DFT results

When Ru8Si (I4/mmm) (+2.4% uniaxial strain along [110]) is calculated with DFT (r2SCAN), the average volume per atom is 13.6 Å^3/atom. We ran optPBE-vdW on BaLa<sub>2</sub>O<sub>2</sub> (#139) ((110) biaxial strain, ε = +3%) and found that its average volume per atom is 36.0 Å^3/atom. When Sc<sub>2</sub>Ni<sub>9</sub>Ga (#123) ((001) biaxial strain, ε = +2.4%) is calculated with DFT (PBEsol), the average volume per atom is 12.0 Å^3/atom. When SrAu<sub>2</sub>SnSe<sub>4</sub> (#23) is calculated with MACE-MPA-0 (machine-learned potential) (remark: doubtful: it relaxed to a cell whose proportions differ from the given one's by over 8%), the average volume per atom is 29.9 Å^3/atom. When LiMgPtPb (#216) is calculated with AM05, the average volume per atom is 17.7 Å^3/atom. When In2O3 (R-3c) at ambient pressure is measured, the volume is 12.61 Å³/atom (diffraction). We ran DFT (r2SCAN) on In2O3 (C2/m) (at 4 GPa) and found that its average volume per atom is 12.1 Å^3/atom. When strontium cobalt tantalum oxide (Sr2CoTaO6) (Fm-3m, No. 225) is calculated with DFT (r2SCAN), the average volume per atom is 11.8 Å^3/atom. We ran DFT (PBEsol) on CuZnHgBS<sub>4</sub> (#82) and found that its average volume per atom is 17.4 Å^3/atom.